DFT results

Crystal & Space group & Case & Theory & Remark & Result & observed \\
\hline
Mn24Al5 & I-43m & - & r²SCAN & - & formation energy from the elements -0.05 eV per atom & - \\
GdGa$_{2}$ & P6/mmm & - & r²SCAN & - & elongation of the equilibrium crystal shape 1; equilibrium morphology flatness 1.08; ⟨γ⟩_Wulff 1.142 J m-2; formation energy of a 5 nm nanoparticle -0.545 eV per atom; equilibrium crystal shape (ECS) sphericity Ψ 0.92 & - \\
BaGaSiH(11-20) surface & P3m1 & - & r²SCAN & - & surface energy per unit area 0.75 J m-2 & - \\
Ba2B2O5 & P21/c & interstitial O & r²SCAN & - & binding energy of a single interstitial O atom -0.79 eV; ΔV on adding one O atom 8.0 Å3; net cell magnetic moment change ΔM for one added O atom 0.00 μB & - \\
AgHg$_{2}$AlSe$_{4}$ & I-42m & - & HSE06+D3 & - & calculated VBM–CBM gap 1.06 eV & - \\
alpha-MgAgSb(001) surface & - & slab: large & r²SCAN & - & adsorption energy of H$_{2}$O calculated with the r²SCAN functional -0.99 eV; adsorption energy of NH$_{3}$ calculated with the r²SCAN functional -1.16 eV; r²SCAN relative adsorption energy ΔΔE_ads(H$_{2}$O − NH$_{3}$) 0.171 eV & - \\
VNi$_{6}$Ge(112) surface & P4/mmm & - & r²SCAN & - & surface energy per unit area 2.02 J m-2 & - \\
ScZnGa2 & P4/mmm & - & LDA & - & ρ$_{calc}$ 6.67 g/cm3; energy above the lowest-energy combination of other phases -3 meV/atom; DOS at E$_{F}$ 0.28 per eV per atom & - \\
In4Sb3As & P-43m & (331) surface & r2SCAN+rVV10 & - & surface energy per unit area 0.67 J m-2 & - \\
CaPt7(SO4)8 & P-1 & (101) surface & r²SCAN & - & surface energy per unit area 0.53 J m-2 & - \\
312 MAX phase Ti$_{3}$SnC$_{2}$ & - & - & r²SCAN & - & ρ$_{calc}$ 5.97 g/cm3; energy above the lowest-energy combination of other phases -16 meV/atom; atomisation energy per atom 6.30 eV per atom; DOS at E$_{F}$ 0.33 per eV per atom & density 5.95 g/cm³ (theoretical density from lattice parameters) \\
Zr$_{2}$Ta$_{3}$Ge$_{4}$(010) surface & Pnma & - & r²SCAN & - & WF 4.62 eV & - \\
SrCeN$_{2}$ & R-3m & start: r²SCAN & G0W0 from r2SCAN & - & smallest vertical quasi-particle gap at the G₀W₀ level with an r²SCAN reference 1.60 eV; difference between the direct and fundamental band gaps (G0W0 from r2SCAN) 0.00 eV & - \\
Cu15Hg8ReSi8Te24S8 & P1 & (01-1) surface & r2SCAN+rVV10 & - & surface energy per unit area 0.47 J m-2 & - \\
Hg$_{3}$BeTe$_{4}$ & P-43m & - & HSE & - & calculated VBM–CBM gap 0.85 eV & - \\
KNa$_{3}$Ga$_{4}$Se$_{6}$ & C2/m & - & r2SCAN+rVV10 & - & bulk modulus B 33 GPa & - \\
BaSrNdSbO$_{6}$(111) surface & F-43m & - & r²SCAN & perhaps lowered by a distortion & surface energy per unit area 1.38 J m-2 & - \\
ZrCd & P4/nmm & - & r²SCAN & - & net spin moment 0.00 μB per atom & - \\
Ag$_{2}$Ga$_{2}$Se$_{3}$S & C2 & - & derived from a search for surface states (r2SCAN+rVV10) & may differ on a face or cut of like energy & surface-to-bulk band gap ratio (semilocal DFT) 100 % & - \\
wolframite-type MgWO$_{4}$ & - & - & HSE06 (on a learned potential's structures, which DFT didn't relax again where its forces were small, with any size correction from that potential's own relaxations, and in HSE06's lattice) & - & hydrogen interstitial migration energy along the most favorable pathway (HSE06) 0.988 eV & - \\
Y$_{3}$Rh$_{7}$Ge$_{4}$ & C2/m & V$_\text{Y}^{0}$ & r²SCAN & - & change in net spin moment caused by a single vacancy 0.00 μB & - \\
NdPt2Si2 & P4/nmm & - & r²SCAN & 4f levels left out & calculated VBM–CBM gap 0.00 eV & - \\
ilmenite MgTiO$_{3}$ & - & - & r²SCAN & - & bulk modulus B 179 GPa & bulk modulus 161 GPa (single crystal, high-pressure single-crystal X-ray diffraction) \\
Sr$_{4}$PI$_{5}$ & C2/m & - & r2SCAN+rVV10 & - & elastic shear modulus 12 GPa; elastic modulus (E) 30 GPa & - \\